{"compound": "LaGaOS2", "space_group": "Pbcm", "method": "r²SCAN", "G [GPa]": 40, "tensile modulus [GPa]": 103}
{"compound": "orthorhombic BCTSe", "space_group": "Ama2", "system": "(031) face", "method": "r²SCAN", "remark": "may be polar", "E_surf [J m-2]": 0.4}
{"compound": "rhombohedral Nb₂CuAl₃", "space_group": "R3̄m", "system": "(112̄0) face", "method": "r²SCAN+rVV10", "work function φ [eV]": 4.6}
{"compound": "trigonal CaZn₂N₂", "space_group": "P3̄m1", "method": "HSE06", "calculated bandgap energy [eV]": 1.9, "measured": "band gap = 1.8 eV (trigonal P-3m1, powder, 300 K, diffuse reflectance)"}
{"compound": "α-arsenic(III) telluride", "method": "r²SCAN+rVV10", "max. principal κ_L (300 K, BTE, r2SCAN) [W m⁻¹ K⁻¹]": 2.12}
{"compound": "tetragonal LiZn₂InS₄", "space_group": "I4̄2m", "system": "(101) face", "method": "r²SCAN+rVV10", "E_surf [J m-2]": 0.7}
{"compound": "tetragonal ScTi₄N₄", "space_group": "I4/m", "method": "r²SCAN", "ρ_ph(300 K) along the best-conducting direction (r2SCAN, SOC-corrected where applicable) [μΩ cm]": 16.48}
{"compound": "A15 V₃Ir", "system": "(100) face", "method": "r²SCAN", "E_surf [J m-2]": 3.2}
{"compound": "calcium ferrite-type CaAl2O4", "space_group": "Pnma", "method": "HSE06", "largest principal value of the lattice thermal conductivity tensor at room temperature (HSE06, phonon BTE) [W m⁻¹ K⁻¹]": 21.46}
{"compound": "tetragonal CuAl₃As₂Se₂", "space_group": "P4̄m2", "method": "r²SCAN", "volume [Å³/atom]": 22}
{"compound": "rhombohedral Zr₄PbC₃", "space_group": "R3̄m", "method": "the Boltzmann equation for a metal (r²SCAN, scaled by Ziman's formula, with PBEsol's spin-orbit correction)", "r2SCAN Ziman electron-phonon resistivity at 77 K, SOC-corrected where applicable [μΩ cm]": 3.37}
{"compound": "monoclinic BaCu₃As₂", "space_group": "C2/m", "method": "r²SCAN", "volume [Å³/atom]": 19}
{"compound": "tetragonal La₄Sb₂Te", "space_group": "I4̄2d", "method": "r²SCAN+rVV10", "formation energy from the elements [eV atom⁻¹]": -1.4}
{"compound": "hexagonal V₂InC", "space_group": "P6₃/mmc", "method": "r²SCAN", "density [g/cm^3]": 7.17, "energy above the lowest-energy combination of other phases [meV/atom]": -4, "cohesive energy E_c [eV atom⁻¹]": 5.28, "Fermi-level density of states [per eV per atom]": 0.60}
{"compound": "TlCuTiSe3", "space_group": "P21/m", "method": "AMSET (on r²SCAN's bands)", "photodiode electron mobility μ_n [cm2/V·s]": 7.4, "hole mobility in the photodiode [cm2/V·s]": 16.4}
{"compound": "trigonal Sc₄Cr₂O₉", "space_group": "P3̄c1", "method": "r²SCAN+U", "density [g/cm^3]": 4.29}
{"compound": "monoclinic Cu₂CdGeTeS₃", "space_group": "Cm", "method": "HSE06", "formation energy from the elements [eV atom⁻¹]": -0.4}
{"compound": "monoclinic Y₂HgO₄", "space_group": "C2/m", "method": "r²SCANh, of the electrons alone, at long wavelengths", "n_max − n_min": 0.134, "refractive index n": 2.042}
{"compound": "YMo2Al4", "space_group": "I4/mmm", "method": "r²SCAN", "volume [Å³/atom]": 17}
{"compound": "monoclinic Nd₂C₂S", "space_group": "C2/c", "system": "(311̄) face", "method": "r²SCAN", "E_surf [J m-2]": 0.6}
{"compound": "rhombohedral aluminium carbide", "system": "element: C, site: C1", "method": "BSE on r²SCAN", "BSE depth of the lowest-energy C K-edge XAS peak below the CBM [eV]": -2.8, "X-ray linear dichroism (XLD) at the carbon K edge [Mb]": 2.56}
{"compound": "SrIr6B4", "space_group": "P6/mmm", "method": "r²SCAN, Reuss's bound at 300 K", "Reuss bulk modulus K_R at room temperature (r2SCAN) [GPa]": 219.4}
{"compound": "ZrNbPt6", "space_group": "P4/mmm", "method": "r²SCAN", "remark": "the magnetic order is undecided", "magnetization M [μB/atom]": 0.0}
{"compound": "tetragonal YGa₆", "space_group": "P4/nbm", "method": "r²SCAN", "volume [Å³/atom]": 19, "measured": "volume = 19.07 Å³/atom (diffraction)"}
{"compound": "hexagonal SrZnOSe", "space_group": "P6₃mc", "method": "r²SCAN", "magnetization M [μB/atom]": 0.0}
{"compound": "monoclinic HfTi₅N₅", "space_group": "C2/m", "system": "(010) face", "method": "r²SCAN", "work function φ [eV]": 2.7}
{"compound": "orthorhombic YMoO₃", "space_group": "Pnma", "method": "r²SCAN+U", "average linear thermal expansivity at room temperature from a full QHA calculation with r2SCAN+U [×10⁻⁶ K⁻¹]": 7.2, "absolute ratio of negative- to positive-Grüneisen mode contributions to thermal expansion at room temperature, calculated with r²SCAN+U [%]": 0.00}
{"compound": "Ce3VO6", "space_group": "R-3", "method": "r²SCAN", "largest site-resolved magnetic moment [μB]": 2.03, "saturation magnetisation μ_0M_s [T]": 0.39, "energy advantage of parallel spin alignment over the best alternative arrangement [meV per magnetic atom]": 10}
{"compound": "monoclinic SiTeS", "space_group": "C2/m", "method": "r²SCAN+rVV10", "formation energy from the elements [eV atom⁻¹]": -0.4}
{"compound": "monazite-type lead selenate", "method": "a photodiode's simulation (drift-diffusion, with HSE06's gap and AMSET on r²SCAN's bands)", "photodiode f_3dB [GHz]": 1.98, "efficiency-bandwidth product [GHz]": 1.98, "photodiode saturation current density [A/cm²]": 505.0, "quantum efficiency under 193 nm illumination [%]": 100}
{"compound": "ε-indium sulphide", "method": "HSEsol, of the electrons alone, at long wavelengths", "n_max − n_min": 0.034, "refractive index n": 2.743, "measured": "In2S3 (γ, P-3m1): refractive index = 2.84 (300 K, Sb-doped)"}
{"compound": "tetragonal LaFeSi", "space_group": "P4/nmm", "method": "r²SCAN", "formation energy from the elements [eV atom⁻¹]": -0.5}